Calculated properties

At the PET-OMat-S (machine-learned potential) level, YRhAl5 [P4/mmm] shows a single-crystal elastic constant C44 of 67.07 GPa and an isotropic Poisson ratio (VRH) of 0.209.
At the MACE-MPA-0 (machine-learned potential) level, a La(Sr) center in SrMg2InSn [#107] (1 out of 9) shows an energy of substitution of -0.20 eV.
At the PET-OMAD-S (machine-learned potential) level, a neutral S vacancy (site 3 of 8) in Cd3Hg4ZnS8 [Pm] (32-atom cell, from the pure elements) shows an energy of formation of 1.53 eV.
According to vdW-DF2, a Ta(Ca) center in SrCaGaSi [#38] (1 out of 7) (remark: doubtful: it includes the strain energy of another functional's geometry) has an energy of substitution of 2.91 eV.
At the r²SCAN level, a Cd(Zn)[0] center in Rb2CdZn2S4 [#12] (relative to the pure elements, supercell of 36 atoms) shows an energy of formation of 0.44 eV.
According to r²SCAN, Nb2CrRuN2(110) surface [#99] (slab thickness = 4.3 Å) has a mean density of states in a window of roughly ±0.2 eV centred on EF of 0.662 states/eV per atom.
At the HSEsol level, Fe2Nb2O7(010) surface [#12] (slab thickness = 4.0 Å) (remark: doubtful: this k-mesh is coarse for a metal) shows a VBM depth below vacuum of 6.20 eV.
At the optB88-vdW level, a Fe(Ru) center in Sr2RuNbO6 [#225] (1 out of 4) shows a mean density of states in a window of roughly ±0.4 eV centred on EF of 0.315 states/eV per atom, a spin polarisation in the vicinity of the Fermi level of -29.37 %, a net μ_spin per cell of 7.604 μ_B and a maximum spin magnetic moment on a single atom of 3.768 μ_B.
According to r2SCAN+D3(BJ), ScInO [#166] has an average volume per atom of 17.4 Å³ per atom.
At the GGA-PBEsol level, a S(Cu)[0] center in CsCuS [#63] (relative to the pure elements, supercell of 36 atoms) (remark: doubtful) shows an energy of formation of 0.49 eV.
According to WC, CsTlK2S2 [Pmn21] (remark: doubtful: it includes the strain energy of another functional's geometry) has a ΔE_mix vs. Pnma CsKS and Pnma TlKS of 2.381 meV per atom.
According to HSE06, a neutral Tl vacancy in Tl2HgSiSe4 [I-42m] (32-atom cell, from the pure elements) (remark: doubtful: it includes the strain energy of another functional's geometry) has an energy of formation of 1.56 eV.
According to GGA-PBEsol, the (110) surface of ZnO [I4/m] (17.4 Å film) has a VBM depth below vacuum of 5.91 eV. As measured, ZnO (P63mc) has an ionisation energy of 7.7 eV (hole-blocking layer, quoted as HOMO level).
At the r²SCAN level, a 2D sheet of TaGeTe4 [#36] (2-layer slab) shows a mean density of states in a window of roughly ±0.2 eV centred on EF of 0.408 states/eV per atom.
According to PET-OMAD-S (machine-learned potential), Sc2N(11-20) surface [#186] (slab thickness = 9.6 Å) (remark: doubtful: the cells may differ in a second way, such as a distortion that only some of them made, so their differences needn't come from the stated change) has a surface energy σ of 1.59 J/m^2.
At the GW (G0W0@r2SCAN) level, MgCd2O3 [#9] shows a computed band gap Eg of 1.73 eV.
According to MACE-MPA-0 (machine-learned potential), Ba6Pd2Zn(11-20) surface [#162] (slab thickness = 15.7 Å) has a surface energy σ of 0.32 J/m^2.
According to GGA-PBEsol, ScBi2Se2S2Cl [#8] has an average volume per atom of 23.6 Å³ per atom.
At the optB86b-vdW level, Pt2PdTe6(11-20) surface [#162] (slab thickness = 10.5 Å) shows a mean density of states in a window of roughly ±0.2 eV centred on EF of 0.509 states/eV per atom.
At the optB86b-vdW level, Mg3ZnSi2O8 [R-3m] shows a computed max. energy gap near EF of 3.861 eV and a computed ε(lowest unoccupied) − ε(highest occupied) of 3.861 eV.
According to r²SCAN, a neutral P vacancy in ScCu4P2 [P42/mnm] (28-atom cell) has a mean density of states in a window of roughly ±0.4 eV centred on EF of 0.300 states/eV per atom.
According to HISS, a (11-20) surface slab of Ga4BP4Sb (~8 Å thick, indexed on the ordered crystal's axes, outermost P replaced by As) has a computed smallest direct gap of 1.371 eV.
According to r²SCAN, V3Mo8(100) surface [#12] (slab thickness = 4.7 Å) has a computed band gap Eg of 0.00 eV.
According to HSE06, strontium zinc oxide(010) surface [#62] (slab thickness = 6.6 Å) has a computed band gap Eg of 3.14 eV. As measured, SrZnO2 (Pnma) has a band gap of 3.95 eV (nanostructure, optical absorption edge).
At the optB88-vdW level, Sr substituting for K in KNaNb2O6 [Pm] (1 in 4) (remark: doubtful: it includes the strain energy of another functional's geometry) shows an energy of substitution of -2.40 eV.
According to HSE06, the (001) surface of Hf2Au8Zn [Immm] (19.0 Å film) has a WF of 4.20 eV.
At the HISS level, Nb5W4Mo(101) surface [#123] (slab thickness = 6.3 Å) shows a WF of 3.87 eV.
According to r²SCAN, PdPtSb2(10-10) surface [#164] (slab thickness = 3.6 Å) has a WF of 5.18 eV.
At the LDA level, Sr6InAl(100) surface [#139] (slab thickness = 11.4 Å) shows a WF of 1.74 eV.
According to HSE06, TiMnCoSn [#216] has a computed max. energy gap near EF of 0.988 eV and a computed ε(lowest unoccupied) − ε(highest occupied) of 0.988 eV.
At the GGA-PBEsol level, a neutral Si vacancy in Ge3Si [Pmmn] (32-atom cell, Si-rich) shows an energy of formation of 2.63 eV.
According to GGA-PBEsol, LuFeNO(110) surface [#123] (slab thickness = 6.9 Å) has a surface energy σ of 0.94 J/m^2.